- BiGaO6Te in P312: r2SCAN+rVV10 magnetic moment 0.00 Bohr magnetons per atom
- KSrVO4 in P212121: r²SCAN magnetic moment 0.00 Bohr magnetons per atom
- RuGa2 in Fddd: r²SCAN magnetic moment 0.00 Bohr magnetons per atom
- Al8K8Li31O32 in P1: r²SCAN (remark: the magnetic order is undecided) magnetic moment 0.01 Bohr magnetons per atom
- MgRuSn2 in Cmcm: r2SCAN+rVV10 (remark: the magnetic order is undecided) magnetic moment 0.05 Bohr magnetons per atom
- As2MgO8Sn in C2/m: r²SCAN magnetic moment 0.00 Bohr magnetons per atom
- HgP in C2/m: r2SCAN+rVV10 magnetic moment 0.00 Bohr magnetons per atom
- TiMoC2 in R-3m: PBEsol magnetic moment 0.00 Bohr magnetons per atom
- Al3Ga3Ta2 in P-4m2: r²SCAN magnetic moment 0.00 Bohr magnetons per atom
- Hf3AuC2 in P63/mmc: r²SCAN magnetic moment 0.00 Bohr magnetons per atom
- SnGeO4 in I41md: r²SCAN magnetic moment 0.00 Bohr magnetons per atom
- Ba15CaTe8O40 in P1: r2SCANh magnetic moment 0.00 Bohr magnetons per atom
- Ge2MgY2 in P4/mbm: r²SCAN magnetic moment 0.00 Bohr magnetons per atom
- CaLa2Mn6O24Rh7 in R-3: HSE06 (remark: the magnetic order is undecided) magnetic moment 0.03 Bohr magnetons per atom
- gamma-CoV2O6 in P-1: r2SCAN+U (remark: the magnetic order is undecided) magnetic moment 0.33 Bohr magnetons per atom; vs experimental value: saturation moment per atom 0.3556 μB (single crystal, in a saturating field, magnetisation)
- Nb3SeS3 in P63/m: r²SCAN magnetic moment 0.00 Bohr magnetons per atom
- Ba3Zr2O7 in I4/mmm: r2SCAN+rVV10 magnetic moment 0.00 Bohr magnetons per atom
- Sc3Zr2 in C2/m: r²SCAN (remark: the magnetic order is undecided) magnetic moment 0.27 Bohr magnetons per atom
- Mg15O48Si16Zr in Cmm2: r²SCAN magnetic moment 0.00 Bohr magnetons per atom
- Sb2Se5Sn2 in P-3m1: HSE06+D3 magnetic moment 0.00 Bohr magnetons per atom
- NaTl-type LiZn in Fd-3m: r²SCAN magnetic moment 0.00 Bohr magnetons per atom
- FeCoGa in P-3m1: r²SCAN magnetic moment 1.31 Bohr magnetons per atom
- tetragonal Mo5Si3 in I4/mcm: PBEsol magnetic moment 0.00 Bohr magnetons per atom
- Cd4TeS3 in Pmn21: r2SCAN+rVV10 magnetic moment 0.00 Bohr magnetons per atom